Computed values

1. phenacite (beryllium orthosilicate): vdW-DF2 second-order elastic constant C33 370 GPa, second-order elastic constant C44 87.8 GPa, second-order elastic constant C66 91.6 GPa [observed: C33 391 GPa, C44 91.4 GPa (phenacite, single crystal, 298 K)]